Zr3HfSi4 (Pm) / PBEsol / softest optical mode frequency at q = 0 (negative if unstable): 126.3 cm^-1 / λ_e-ph: 0.146 / electronic MFP λ_e (T = 300 K): 16.64 nm
Nb2NiSi2 (P4/mbm) / r2SCAN / ρ(300 K): 47 micro-ohm cm
MgCd2STe2 (P3m1) / PET-MAD-S 1.6 (machine-learned potential) / heat of formation: -0.8 eV per atom
CdSnSSe (No. 166) / PET-MAD-S 1.6 (machine-learned potential) / volume per atom: 24 A^3/atom
intermetallic Hf2MoFe (No. 225) / PBEsol+DMFT / calculated band gap E_g: 0.0 eV
In4AlGaP2Sb4 (P1) / AM05 (remark: doubtful: it includes the strain energy of another functional's geometry) / heat of formation: -0.1 eV per atom
intermetallic Ti4MoCu3 (No. 99) / HSE06 / calculated band gap E_g: 0.0 eV
Ta2VCN2 (No. 40) / r2SCAN / ρ(300 K): 35 micro-ohm cm
intermetallic BaCa2Zn2 (No. 65) / r2SCAN / volume per atom: 34 A^3/atom
Zr2MoCu (P4/mmm) / PBEsol / heat of formation: -0.1 eV per atom
intermetallic MoPt2 (No. 71), -0.5% uniaxial deformation along [100] / PBEsol / volume per atom: 15 A^3/atom; vs measured: unstrained MoPt2 (Immm): volume = 14.77 Å³/atom (diffraction)
copper chromium indium oxide (Cu2CrInO4) (No. 12) / PBEsol+U (remark: not the ground state) / magnetization M: 0.0 μB per atom
Nb3HfCN3 (P4mm) / HSE06 / DOS near E_F (about ±0.2 eV): 0.358 states/eV per atom
silicon dioxide (SiO2) (No. 20), at p = 6 GPa / PBEsol / incompressibility: 48 GPa; vs measured: SiO2 (amorphous, fused quartz) at ambient pressure: bulk modulus = 36.5 GPa (approximate)
silver indium gallium telluride (Ag2InGaTe4) (No. 121) / r2SCAN / softest optical mode frequency at q = 0 (negative if unstable): 32.58 cm^-1
Ti2SiO6 (No. 5) / r2SCAN / heat of formation: -3.2 eV per atom